First-principles data

Crystal	Symmetry	System	Theory	Remark	Result	measured
orthorhombic Sc2ZrNiCu2Al3	#38	point defect C(i)×, 36 atoms per supercell	DFT-r2SCAN	-	DOS within ~0.4 eV of EF 0.563 states/eV per atom	-
TiHf2NbO8	Cmmm	neutral Li interstitial, 24-atom cell, from the pure elements	DFT-r2SCAN	doubtful	defect formation energy -0.43 eV	-
(11-20)-oriented rhombohedral MgCdS2 surface	#160	6.1-Å-thick slab	DFT-HSE06	-	⟨dNN⟩ 2.425 angstrom; slab thickness between the outermost nuclei 4.435 angstrom; shortest interatomic distance 2.358 angstrom	-
arsenic dioxide	-	point defect Br(O) (site 1 of 3) in a sheet, substitution level 1/16	DFT-PBEsol	doubtful	E_vac − E_VBM 6.32 eV	-
tetragonal Mg2CdZnSe4	#121	point defect S(Se), substitution level 1/16	DFT-r2SCAN	-	ΔE_sub -0.26 eV	-
hexagonal Zr4InN3	#194	point defect P(N) (site 2 of 2), substitution level 1/18	DFT-r2SCAN	-	a 3.286 angstrom; cell parameter along the c axis 25.66 angstrom; average nearest-neighbor distance at the 6-coordinate dopant site 2.436 angstrom; relative change in mean atomic volume 1.890 %	-
Hf5Zn	P4/mmm	-	DFT (LDA)	doubtful: it includes the strain energy of another functional's geometry	formation enthalpy 0.00 eV/atom	-
tetragonal TiWRu3Co3	#115	point defect Zr(Ti), substitution level 1/4	HISS	-	DOS within ~0.4 eV of EF 0.592 states/eV per atom	-
tetragonal La2Au3AgAl4	#115	point defect Ag(Au)× (5-fold site), 30 atoms per supercell	r2SCAN+SOC	-	DOS within ~0.4 eV of EF 0.500 states/eV per atom	-
tetragonal Zr2Co2Au	#127	-	DFT-r2SCAN	-	a 7.007 angstrom; cell parameter along the c axis 3.250 angstrom; mass per unit volume 10.35 g/cm³; ⟨dNN⟩ 2.606 angstrom; shortest interatomic distance 2.572 angstrom	-
trigonal Ga3Al3As2Sb4	#156	point defect Sn(Ga) (site 2 of 3), substitution level 1/12	DFT-r2SCAN	-	a 4.258 angstrom; cell parameter along the c axis 21.02 angstrom; average nearest-neighbor distance at the 4-coordinate dopant site 2.754 angstrom; relative change in mean atomic volume 1.131 %	-
wolframite-type magnesium molybdate	-	-	MN15	-	theoretical maximum gap around the Fermi energy 5.966 eV; theoretical electronic gap between occupied and empty levels 5.966 eV	MgMoO4 (C2/m): band gap 4.97 eV (single crystal, optical absorption edge)
monoclinic SnBiAs3S7	#8	-	PET-MAD-S 1.6 (machine-learned potential)	-	formation enthalpy -0.20 eV/atom	-
orthorhombic MgAlGaGeN4	#46	-	DFT-HSE06	-	photon energy at which the absorption coefficient reaches 10 μm⁻¹ 4.727 eV; 589 nm reflectivity 14.54 %; n at 589 nm 2.232; optical constant k at λ = 589 nm 0.014; n at 193 nm 2.633; optical constant k at λ = 193 nm 0.450	-
(001)-oriented orthorhombic TiCoAl surface	#63	6.0-Å-thick slab	mBEEF	-	WF 4.27 eV	-
hexagonal Mo2Ir3Co3	#187	point defect Rh(Co), substitution level 1/9	r2SCAN+rVV10	-	DOS within ~0.4 eV of EF 0.592 states/eV per atom; degree of spin polarisation around EF -4.95 %; total magnetization of the cell 10.34 Bohr magnetons; maximum spin magnetic moment on a single atom 1.569 Bohr magnetons	-
orthorhombic AuCu4Mg2Zn2	#44	-	r2SCAN+SOC	-	DOS within ~0.4 eV of EF 0.276 states/eV per atom	-
ZrTiC	C2/m	(001) surface, 10.8 Å film	DFT-PBEsol	-	DOS within ~0.2 eV of EF 0.917 states/eV per atom	-
monoclinic ReOF2	#12	-	r2SCAN+rVV10	-	theoretical VBM–CBM gap 0.00 eV	-
orthorhombic Hf4AlGeB2	#38	-	optPBE-vdW	-	DOS within ~0.4 eV of EF 0.568 states/eV per atom	-
hexagonal Zr2PtPdAl2	#187	point defect Cu(Pd), substitution level 1/6	DFT-r2SCAN	doubtful: the cells may differ in a second way, such as a distortion that only some of them made, so their differences needn't come from the stated change	DOS within ~0.4 eV of EF 0.653 states/eV per atom	-
ZnInGe	P-1	-	DFT-PBEsol	-	volume 19.6 Å³/atom	-
monoclinic InGa2Te3	#8	2D sheet, 2-layer stack	HSE06+D3(BJ)	-	theoretical direct band gap 1.939 eV; harmonic mean of the directional hole effective masses 0.663 m₀	-
monoclinic BaInTaO5	#15	-	MACE-MPA-0+D3(BJ) (machine-learned potential)	without LO-TO splitting	highest phonon wavenumber at q = 0 (without LO–TO splitting) 833 cm-1	-